Formula  Space group  Case  Theory  Remark  Volume [Å³ per atom]  lab value
ordered FeS₀.₅Se₀.₅  P4/nmm, tetragonal  (001) in-plane biaxial strain of -3%  rev-vdW-DF2  doubtful  16.4  -
Au5 K1  P6/mmm, hexagonal  -  PBEsol  -  20.8  volume 20.75 Å³/atom (diffraction)
Ni1 O1  R3̄m, rhombohedral  -  PBEsol  -  8.7  Ni1 O1 (Fm-3m): volume 9.12 Å³/atom (diffraction)
Pb3 Si5  Pmm2, orthorhombic  -  PBE  -  27.4  -
TaWMoP3  R3  -  rev-vdW-DF2  -  14.9  -
ordered BeCdSe₀.₅Te₁.₅  C2, monoclinic  -  PBEsol  -  25.8  -
rocksalt ZrN  Fm3̄m, cubic  -  PBE  -  12.1  volume 11.99 Å³/atom (diffraction)
cubic perovskite RbMgF3  Pm-3m  -  r2SCAN  -  13.4  -